Simulation summary

formula  symmetry  case  theory  remark  result  experiment
alpha-cristobalite O₂Si  -  -  rigid-ion Morse (force field)  -  G_VRH 38.93 GPa; Young's modulus E in the Hill approximation 66.27 GPa; stiffness matrix element C11 61.06 GPa; stiffness matrix element C12 8.70 GPa; stiffness matrix element C13 -5.03 GPa; stiffness matrix element C33 40.62 GPa  shear modulus 39.1 GPa (α-cristobalite, 298 K, Voigt-Reuss-Hill average), Young's modulus 65.17 GPa (α-cristobalite, 298 K, isotropic aggregate average from single-crystal elastic constants), C11 59.4 GPa (Brillouin scattering), C12 3.8 GPa (Brillouin scattering), C13 -4.4 GPa (Brillouin scattering), C33 42.4 GPa (Brillouin scattering)
CHf₂Si  R3̄m  -  PET-OMAD-S (machine-learned potential)  -  heat of formation -0.81 eV per atom  -
tantalum chromium carbide Ta₂CrC₃  P3̄m1  -  WC  -  calculated E_gap 0.00 eV  -
cubic O₃RuSr  Pm3̄m  -  GGA-PBEsol  -  magnetic moment 0.29 Bohr magnetons per atom  O3RuSr (Pnma): net moment 0.324 μB/atom (roughly, extrapolated to 0 K, by SQUID magnetometry, on a single crystal)
titanium palladium aluminum iodide TiPd₄AlI₂  Imm2  (001) biaxial strain, ε = +1.2%  PBE+D3(BJ)  -  calculated E_gap 0.00 eV  -
manganese copper telluride MnCuTe₂  P3̄m1  -  r²SCAN  doubtful: it includes the strain energy of another functional's geometry  heat of formation -0.26 eV per atom  -
rock-salt NZr  Fm3̄m  -  RPBE  -  volume 12.4 Å^3/atom  volume 11.99 Å³/atom (diffraction)
intermetallic TaW₄  C2/m  (001) biaxial strain, ε = +2.4%  EAM (force field)  -  volume 16.7 Å^3/atom  -
zinc thallium gallium oxide ZnTlGaO₄  R3m  at 3 gigapascals  GGA-PBEsol  doubtful  harmonic mean of the directional hole effective masses 0.631 m_e  -
hafnium zirconium tungsten carbide Hf₄ZrW₃C₈  Cm  +2.4% biaxial strain parallel to (001), zero out-of-plane strain  GGA-PBE  -  N(E) within ~0.4 eV of E_F 0.269 states/eV per atom  -
CHfNTi  R3m  uniaxial strain ε = +2.4% along [11̄00]  GGA-PBE  -  volume 11.2 Å^3/atom  -
SSeZn₂  P3m1  (0001) biaxial strain, ε = -0.5%  GGA-PBE  -  static relative permittivity 9.8  -